Computed values

With DFT-PBE, we obtain for LaMnZn₂ in No. 123 a density of states within about 0.2 eV of the Fermi energy of 0.768 states/eV per atom, an avg. Fermi velocity vF of 3.752 10⁵ m/s, a spin polarisation in the vicinity of the Fermi level of -13.19 % and a maximum site-projected spin moment of 3.347 Bohr magnetons.
Calculations on MoN in No. 194 (-0.8% biaxial strain in the (0001) plane) with DFT (LDA) yield a density of states within about 0.2 eV of the Fermi energy of 0.380 states/eV per atom.
With DFT-PBE, we obtain for RbAgIn₂Br₈ in No. 2 (at 1 GPa) a me* of 0.37 m0.
With DFT-PBEsol, we obtain for ordered Ge₀.₆₂₅Si₀.₃₇₅ in No. 156 (-2.4% uniaxial strain along [11-20], other dimensions held) an elastic strain energy of 6.429 meV atom⁻¹ and a uniaxial stress σ (positive in tension) of -3.852 GPa.
With DFT-r2SCAN, we obtain for ZnBC in No. 187 a ρ of 4.580 g cm⁻³, a mean nearest-neighbour distance of 1.924 Å, a cell length a of 2.679 Å, a lattice parameter c of 5.144 Å and a Zn-site bond length averaged over the 18 nearest neighbours of 2.894 Å.
Experimentally, Mg0.25Zn0.75O (alloy, P63mc) has a band gap of 3.83 eV (film, optical absorption). Calculations on ordered Mg₀.₂₅Zn₀.₇₅O in No. 156 (-3.6% biaxial strain in the (0001) plane) with DFT-PBEsol yield a calculated smallest direct gap of 0.949 eV.
In the lab, unstrained ZnTe (F-43m) shows a highest zone-centre phonon of 176.8 cm⁻¹ (inelastic neutron scattering at room temperature). Calculations on ZnTe (+2.4% biaxial strain in the (001) plane) with DFT-PBE (remark: without LO-TO splitting) yield a highest Γ-point phonon frequency of 162 cm-1.
Calculations on VZn2Al in P4/mmm (-2% biaxial strain in the (100) plane) with PET-MAD-S 1.6 (machine-learned potential) (remark: without LO-TO splitting) yield a highest Γ-point phonon frequency of 360 cm-1.
With PET-MAD-S 1.6 (machine-learned potential), we obtain for HfN in P63/mmc (+1.6% uniaxial strain along [0001]) (remark: without LO-TO splitting) a highest Γ-point phonon frequency of 603 cm-1.
With DFT-PBE, we obtain for Mg₂CdIn₂SiO₈ in No. 8 (-1.6% biaxial strain in the (001) plane) an elastic strain energy of 4.166 meV atom⁻¹ and a direction-averaged in-plane stress σip (positive for tension) of -3.297 GPa.
Calculations on Fe2P-type BaCl₂ (-1.5% uniaxial strain along [11-20]) with HSE06@PBE yield a calculated smallest direct gap of 5.848 eV.
Calculations on ZrNb₃ in No. 65 (-2.4% biaxial strain in the (001) plane) with DFT-PBE yield a density of states within about 0.2 eV of the Fermi energy of 1.536 states/eV per atom and an avg. Fermi velocity vF of 3.588 10⁵ m/s.
With DFT-PBEsol, we obtain for Hf₆AlBSb in No. 174 a density of states within about 0.2 eV of the Fermi energy of 0.468 states/eV per atom.
Experiment gives ZrO2 (P21/c) a highest zone-centre phonon of 753 cm⁻¹ (monoclinic, powder, Raman spectroscopy). With DFT-PBEsol, we obtain for monoclinic ZrO₂ in No. 14 (remark: without LO-TO splitting) a highest Γ-point phonon frequency of 738 cm-1.
Calculations on double perovskite Sr₂NiMoO₆ in No. 87 with DFT-PBEsol (remark: doubtful) yield a me* of 0.65 m0.
Calculations on Ti₈Mo₄CN₃ in No. 164 with PET-OMAD-S (machine-learned potential) (remark: without LO-TO splitting) yield a highest Γ-point phonon frequency of 655 cm-1.
With GW (G0W0@PBE), we obtain for InAlPAs in No. 156 a calculated E_gap of 1.56 eV.
With DFT-PBE, we obtain for H2CuSiO4 in Pm a net magnetic moment μ of 0.12 μ_B/atom.
Calculations on NaLaHf2O6 in P4/mmm with DFT-r2SCAN (remark: doubtful) yield an orientationally averaged effective hole mass (harmonic average) of 1.385 m0.
Calculations on Mg2ZnO3 in P-3m1 with PBE0 yield a calculated E_gap of 4.70 eV.
Calculations on Pd₂Ni₂GeSi₃ in No. 6 (+3% biaxial strain in the (001) plane) with DFT-PBEsol yield a volume of 14.0 Å3/atom.
Calculations on VSnS₃Se in No. 156 with PBE+D3(BJ) yield a formation energy from the elements of -0.58 eV per atom.
Experiment gives unstrained SiSe2 (phase not stated) a band gap of 2.4 eV. With HSE03, we obtain for SiSe2 in Ibam (-3.6% uniaxial strain along [001], other dimensions held) a calculated E_gap of 2.10 eV.
With DFT-PBE, we obtain for YMn₂Ge₂C in No. 123 (+0.75% shear strain between [100] and [001]) a net magnetic moment μ of 0.23 μ_B/atom.